formula; symmetry; case; theory; remark; result; measured
BiSbTi₂Zr₂; I4mm; -; DFT (LDA); -; ΔH_f -0.55 eV atom⁻¹; -
CoO₆Sr₃Zn; R-3c; spins alternating (0001) planes; EV93; -; net spin moment 0.00 μ_B/atom; -
Co3Ni; P4/mmm; -; rMS-RPBEl; -; "density of states within about 0.2 eV of the Fermi energy 0.808 states/eV per atom; average Fermi velocity 3.615 10⁵ m/s; spin polarization P close to the Fermi level -65.15 %; largest single-site spin moment (m_max) 1.840 μ_B"; -
GeIr; P6₃mc; -; HSEsol; -; calculated band-gap energy 0.00 eV; GeIr (phase not stated): band gap = 0 eV (a metal, no gap)
LiAlO₂ (lithium aluminate); P6₃/mmc; at 12 GPa; DFT-HSE06; -; average volume per atom 9.0 Å3/atom; LiAlO2 (P41212) at ambient pressure: volume = 10.52 Å³/atom (diffraction)
K₂LiP; Cmcm; -; PET-MAD-S 1.6 (machine-learned potential); without LO-TO splitting; highest phonon wavenumber at q = 0 (without LO–TO splitting) 525 cm⁻¹; -
In₂P₄Pb₃Zn₂; P-3m1; on the lattice of Pb3Ag2Zn2P4; DFT-PBEsol; -; density of states within about 0.4 eV of the Fermi energy 0.237 states/eV per atom; -
AlCo₂Ge; Fm-3m; -; DFT (LDA); -; net spin moment 0.25 μ_B/atom; -